Simulation summary

CrSe<sub>4</sub>V (Imma, No. 74), at 1 GPa by DFT-HSE06 → largest spin moment on one atom 2.921 μB
CaMn<sub>2</sub>O<sub>12</sub>Si<sub>4</sub> (C2, No. 5) by DFT-r2SCAN (remark: doubtful: differences from other cells or methods may come from unequal k-meshes, smearings or other settings) → largest spin moment on one atom 3.289 μB
Pb2HfMnO6 (P4mm) by DFT-r2SCAN → largest spin moment on one atom 2.890 μB
MnO<sub>2</sub>Yb (R-3m, No. 166) by r2SCAN+rVV10 (remark: not the ground state; 4f moments left out) → largest spin moment on one atom 4.512 μB
Cd<sub>2</sub>CoMgO<sub>4</sub> (Cm, No. 8), uniaxially strained by -4.5% along [001] by HSEsol → largest spin moment on one atom 2.430 μB
VWSe2Te2 (P-6m2) by DFT-PBE → largest spin moment on one atom 1.126 μB
FeMnO<sub>6</sub>Sr<sub>2</sub> (Fm-3m, No. 225) by DFT-r2SCAN → largest spin moment on one atom 3.368 μB
O<sub>8</sub>Sb<sub>2</sub>V<sub>3</sub> (P2<sub>1</sub>/c, No. 14) by PBE+U → largest spin moment on one atom 2.580 μB
MnN<sub>3</sub>Th<sub>2</sub> (C2/m, No. 12) by DFT-r2SCAN (remark: doubtful: differences from other cells or methods may come from unequal k-meshes, smearings or other settings) → largest spin moment on one atom 2.417 μB
AuCoF<sub>7</sub>Sn (Cmcm, No. 63) by DFT-r2SCAN → largest spin moment on one atom 2.760 μB
Cl<sub>3</sub>CsMn (R-3m, No. 166), uniaxial ε_[1-100] = +3%, ε<sub>⊥</sub> = 0 by DFT-PBE (remark: not the ground state) → largest spin moment on one atom 4.830 μB
CdMnS2 (Cm) by WC → largest spin moment on one atom 4.169 μB
Mn<sub>3</sub>O<sub>6</sub>Te (R-3, No. 148), -1.5% equibiaxial strain in (11-20) by DFT-r2SCAN (remark: not the ground state) → largest spin moment on one atom 4.536 μB, energy relative to the unstrained cell 3.927 meV/atom, mean in-plane stress, positive in tension -3.321 GPa
low-temperature 4H-MnO<sub>3</sub>Sr by DFT-PBEsol (remark: not the ground state) → largest spin moment on one atom 2.652 μB [experiment: ordered moment = 2.27 μB (4-layer polytype, for Mn, neutron powder diffraction)]
KCoO2 (I-42d) by DFT-PBE → largest spin moment on one atom 2.178 μB
Li2VOF4 (Cmcm) by DFT-r2SCAN → largest spin moment on one atom 1.030 μB
FeGa<sub>2</sub>Ru (P4/mmm, No. 123), at 6 GPa by DFT (LDA) (remark: doubtful) → largest spin moment on one atom 0.585 μB
Fe<sub>2</sub>NaO<sub>3</sub> (P-3m1, No. 164) by DFT-PBE (remark: not the ground state) → largest spin moment on one atom 3.640 μB
Ba<sub>3</sub>Cr<sub>4</sub>O<sub>9</sub> (R-3, No. 148) by PBE+U → largest spin moment on one atom 2.910 μB
Fe<sub>5</sub>Li<sub>4</sub>O<sub>16</sub>Sb<sub>3</sub> (P1, No. 1) by DFT-r2SCAN → largest spin moment on one atom 4.090 μB
Eu4NiGa12 (Im-3m) by PBE+U → largest spin moment on one atom 6.690 μB
Li<sub>5</sub>O<sub>6</sub>V<sub>2</sub> (Cc, No. 9) by PBE+U → largest spin moment on one atom 1.860 μB
Cr4OS3Cl4 (Pmm2) by rev-vdW-DF2 → largest spin moment on one atom 2.991 μB
B<sub>2</sub>Co<sub>2</sub>Cu<sub>2</sub>Rh (Pbam, No. 55) by DFT-PBE → largest spin moment on one atom 0.000 μB